Calculated properties

tetragonal Ba2HfSe4 [I4/mmm, tetragonal] was studied in DFT (PBEsol), where its atomic volume equals 30 Å³ per atom. Within r2SCAN meta-GGA, trigonal Nb2W3Ta4 [P-3m1, trigonal] is found to have an atomic volume of 17 Å³ per atom. Within r2SCAN meta-GGA, T′-lanthanum copper oxide [I4/mmm, tetragonal] ((100) plane strained biaxially by -2.25%) is found to have an atomic volume of 14 Å³ per atom. Experiment gives unstrained La2CuO4 (Cmce) a volume of 13.58 Å³/atom (diffraction). Within optPBE-vdW, orthorhombic MnPt (platinum manganese) [Pmma, orthorhombic] is found to have an atomic volume of 15 Å³ per atom. In the lab, MnPt (P4/mmm) shows a volume of 13.79 Å³/atom (diffraction).